We ran PBE on triclinic Ga2SrSiSe6 (P1) and found that its volumetric mass density is 4.38 g/cm3, its decomposition energy (negative if stable) is 43 meV atom⁻¹ and its atomisation energy per atom is 3.55 eV per atom.

We ran PBEsol on rhombohedral NaSbF6 (R-3) (compare: elements) and found that its V_PBEsol is 17.22 Å^3/atom and its energy of formation ΔE_f (GGA-PBEsol) is -2.514 eV per atom. In the lab, NaSbF6 (Fm-3m) shows a volume of 17.13 Å³/atom (diffraction) and a formation enthalpy of -2060 kJ/mol (298 K).

We ran PBE on AlMoB MAB phase (Cmcm) and found that its modulus of rigidity (G) is 141 GPa and its Young's modulus of elasticity is 346 GPa. In experiments on it, the shear modulus is 151.2 GPa (layered orthorhombic AlMoB, ceramic, 300 K, resonant ultrasound spectroscopy) and the Young's modulus is 372.9 GPa (layered orthorhombic AlMoB, ceramic, 300 K, resonant ultrasound spectroscopy).

When CsKCuP (Ama2) is calculated with r2SCAN, the volumetric mass density is 3.68 g/cm3, the decomposition energy (negative if stable) is 29 meV atom⁻¹ and the atomisation energy per atom is 2.59 eV per atom.

When monoclinic Ag2Tl2SiS4 (C2/c) is calculated with HSE06, the calculated bandgap energy is 2.5 eV.

We ran r2SCAN on trigonal CrNaKO4 (P3m1) and found that its calculated bandgap energy is 3.3 eV.

We ran r2SCAN on tetragonal MgGd2Si2 (P4/mbm) and found that its volumetric mass density is 5.88 g/cm3, its decomposition energy (negative if stable) is -56 meV atom⁻¹, its atomisation energy per atom is 4.55 eV per atom and its total DOS at the Fermi energy is 0.29 per eV per atom.

We ran HSE06 on hexagonal LiSiN (P63mc) and found that its calculated minimum direct band gap is 2.01 eV.

When Li3AlP2 (P-4m2) is calculated with LAK, the volumetric mass density is 1.89 g/cm3. As measured, Li3AlP2 (orthorhombic) has a density of 1.9 g/cm³.

We ran PBE on β-tin Si (I41/amd) and found that its formation energy is 0.3 eV per atom.

When tetragonal Cr2BaP2 (I4/mmm) is calculated with r²SCAN+rVV10, the formation energy is -0.8 eV per atom.

When CaTa2O6 (Pmc21) is calculated with r2SCAN, the magnetic moment is 0.0 μB per atom.

When tetragonal AgRbF4 (I4/mcm) is calculated with r2SCAN, the volumetric mass density is 4.08 g/cm3 and the atomisation energy per atom is 3.10 eV per atom.

When NaNbN2 (R-3m) is calculated with r2SCAN, the volumetric mass density is 5.03 g/cm3, the decomposition energy (negative if stable) is -138 meV atom⁻¹ and the atomisation energy per atom is 5.26 eV per atom.

We ran r2SCAN on cubic Ni4Cu3CaO12 (Im-3) (NM calculation) and found that its average volume per atom is 9 Å^3/atom.

When Mn2PtBe3 (P63/mmc) is calculated with PBE, the volumetric mass density is 8.31 g/cm3, the decomposition energy (negative if stable) is 43 meV atom⁻¹, the atomisation energy per atom is 4.42 eV per atom and the total DOS at the Fermi energy is 0.11 per eV per atom.

When triclinic C3H2N2S (P1) is calculated with r²SCAN+D4, the average volume per atom is 15 Å^3/atom.

When K2PbBe2F8 (R-3m) is calculated with PBE, the magnetic moment is 0.0 μB per atom.

When tetragonal InBa2Br5 (I4/mcm) is calculated with r²SCAN+rVV10, the formation energy is -2.0 eV per atom.

When RuOF3 (Cc) is calculated with a study of an altermagnet's splitting in HSE06 (with r²SCAN's k-mesh correction) (remark: from a coarse k-mesh), the average altermagnetic spin splitting (HSE06) is 0.044 eV.

We ran r²SCAN+rVV10 on Cs2HgGePo4 (I-42m) and found that its modulus of rigidity (G) is 7 GPa and its Young's modulus of elasticity is 18 GPa.

When cubic ZnMn6SiC2 (Fm-3m) is calculated with r2SCAN, the volumetric mass density is 6.05 g/cm3, the atomisation energy per atom is 4.18 eV per atom and the total DOS at the Fermi energy is 0.422 per eV per atom.

When monoclinic RhLi2O3 (C2/m) is calculated with r2SCAN, the volumetric mass density is 5.16 g/cm3, the decomposition energy (negative if stable) is -11 meV atom⁻¹, the atomisation energy per atom is 4.44 eV per atom and the total DOS at the Fermi energy is 0.35 per eV per atom.

When orthorhombic GaNiSc (Pnma) is calculated with PBE, the modulus of rigidity (G) is 31.4 GPa and the Young's modulus of elasticity is 86 GPa.